Simulation summary

Cs2NiF4 (space group I4/mmm)
functional: HSEsol
transverse speed of sound in a polycrystal: 1.827 km/s
elastic Debye temperature: 232.2 K

intermetallic CuIr7 (space group Fm-3m)
functional: r²SCAN
transverse speed of sound in a polycrystal: 2.943 km/s
elastic Debye temperature: 405.1 K

CsBH2F2 (space group P1)
functional: PBEsol
transverse speed of sound in a polycrystal: 1.397 km/s
elastic Debye temperature: 180.5 K

manganese iron gallium sulfide (Mn2Fe3GaS8) (space group R-3m)
functional: PBEsol
transverse speed of sound in a polycrystal: 2.773 km/s
elastic Debye temperature: 368.8 K

intermetallic SnAu (space group Pm-3m)
functional: LDA
transverse speed of sound in a polycrystal: 0.993 km/s
elastic Debye temperature: 122.8 K

Al10 Nb1 Ni2 Ta1 Ti2 (space group I4/mmm)
functional: r²SCAN
transverse speed of sound in a polycrystal: 3.982 km/s
elastic Debye temperature: 531.5 K

Ta4Al2CN (space group P312)
functional: PET-OMat-S (machine-learned potential)
transverse speed of sound in a polycrystal: 2.876 km/s
elastic Debye temperature: 392.4 K

magnesium mercury telluride (MgHg2Te3) (space group Imm2)
functional: r²SCAN
transverse speed of sound in a polycrystal: 1.461 km/s
elastic Debye temperature: 149.5 K

intermetallic V2Al (space group Cmcm)
functional: PBEsol
transverse speed of sound in a polycrystal: 3.520 km/s
elastic Debye temperature: 492.1 K

MnGa2Al6 (space group P-62c)
functional: PET-OMat-S (machine-learned potential)
remark: doubtful: it relaxed to a cell whose proportions differ from the given one's by over 8%
transverse speed of sound in a polycrystal: 2.179 km/s
elastic Debye temperature: 291.9 K

intermetallic Nb3Cr (space group C2/m)
functional: PBEsol
transverse speed of sound in a polycrystal: 1.938 km/s
elastic Debye temperature: 260.2 K

PtSbSe (space group Pmn21)
functional: r²SCAN
transverse speed of sound in a polycrystal: 1.802 km/s
elastic Debye temperature: 213.8 K

Rh2CuNiAl2 (space group Cmmm)
functional: PET-OMat-S (machine-learned potential)
transverse speed of sound in a polycrystal: 2.444 km/s
elastic Debye temperature: 326.2 K

hafnium platinum germanide (HfPtGe) (space group P63mc)
functional: r²SCAN
transverse speed of sound in a polycrystal: 2.116 km/s
elastic Debye temperature: 271.1 K

As2 Br1 Cl1 Sr4 (space group Imma)
functional: PET-MAD-S 1.6+D3(BJ) (machine-learned potential)
transverse speed of sound in a polycrystal: 2.398 km/s
elastic Debye temperature: 251.8 K

hafnium niobium vanadium nitride (Hf2NbVN4) (space group P-1), P-1 order with 80% unlike pairs
functional: PET-MAD-S 1.6 (machine-learned potential)
transverse speed of sound in a polycrystal: 3.541 km/s
elastic Debye temperature: 530.0 K

lithium gallium sulfide (LiGaS2) (space group Amm2)
functional: PET-OMat-S (machine-learned potential)
transverse speed of sound in a polycrystal: 2.558 km/s
elastic Debye temperature: 310.4 K

intermetallic Mn5In2Al (space group I4/mmm)
functional: PBEsol
transverse speed of sound in a polycrystal: 2.930 km/s
elastic Debye temperature: 405.7 K

Cr4Mg2CAs (space group P-3m1)
functional: PBEsol
transverse speed of sound in a polycrystal: 3.922 km/s
elastic Debye temperature: 549.7 K

Hg2 Mn1 N4 P1 (space group Fmm2)
functional: PBEsol
transverse speed of sound in a polycrystal: 2.413 km/s
elastic Debye temperature: 346.8 K

Y4AsSb2Se (space group Imma), Imma order with 62% unlike pairs
functional: PET-OMat-S (machine-learned potential)
transverse speed of sound in a polycrystal: 2.612 km/s
elastic Debye temperature: 287.1 K

CsRbAgBi (space group Ama2)
functional: HSE06
transverse speed of sound in a polycrystal: 1.041 km/s
elastic Debye temperature: 98.94 K

intermetallic Fe3Cu (space group Cmcm)
functional: EAM (force field)
transverse speed of sound in a polycrystal: 2.837 km/s
elastic Debye temperature: 412.7 K

intermetallic TaNb (space group Pmm2)
functional: PET-OMat-S (machine-learned potential)
transverse speed of sound in a polycrystal: 1.243 km/s
elastic Debye temperature: 160.0 K
observed: TaNb (alloy, Im-3m): Debye temperature 260 K (calorimetric, low-temperature specific heat)

YSc2GaN4 (space group P1), P1 order with 54% unlike pairs
functional: MACE-MPA-0 (machine-learned potential)
transverse speed of sound in a polycrystal: 4.069 km/s
elastic Debye temperature: 589.4 K

As1 Cd4 I1 Se2 (space group Ama2)
functional: MACE-MPA-0+D3(BJ) (machine-learned potential)
transverse speed of sound in a polycrystal: 1.244 km/s
elastic Debye temperature: 133.4 K

intermetallic Hf2Ni4ZnGa (space group P312)
functional: PET-OMat-S (machine-learned potential)
transverse speed of sound in a polycrystal: 2.404 km/s
elastic Debye temperature: 330.1 K

CoNiV2Sb4 (space group P312)
functional: PET-OMat-S (machine-learned potential)
remark: doubtful: it relaxed to a cell whose proportions differ from the given one's by over 8%
transverse speed of sound in a polycrystal: 2.569 km/s
elastic Debye temperature: 323.7 K

intermetallic RuAl2 (space group Pnma)
functional: HSE06
transverse speed of sound in a polycrystal: 3.860 km/s
elastic Debye temperature: 534.5 K
observed: RuAl2 (orthorhombic TiSi2 type, Fddd): Debye temperature 520 K (ceramic, from elastic constants, ultrasonic pulse echo)

magnesium zinc cadmium oxide (Mg2ZnCdO4) (space group C2/m)
functional: PBEsol
transverse speed of sound in a polycrystal: 3.584 km/s
elastic Debye temperature: 545.6 K

Cu2ZnTiS2Se2 (space group Fmm2)
functional: r²SCAN
transverse speed of sound in a polycrystal: 2.135 km/s
elastic Debye temperature: 262.7 K

intermetallic Sr2AuGa (space group Amm2)
functional: HSE06
transverse speed of sound in a polycrystal: 1.367 km/s
elastic Debye temperature: 145.0 K